Computed values

Measurements on BaAu2Sn2 (P4/nmm) find a volume of 25.76 Å³/atom (273 K, diffraction). DFT (r2SCAN) gives tetragonal Ba-Au-Sn compound BaAu<sub>2</sub>Sn<sub>2</sub> [I4/mmm, #139] a volume of 27 Å^3/atom.
DFT (r2SCAN) predicts that tetragonal lithium rhodium phosphide LiRhP [P4/nmm, #129] has a density of states at the Fermi energy of 0.68 per eV per atom.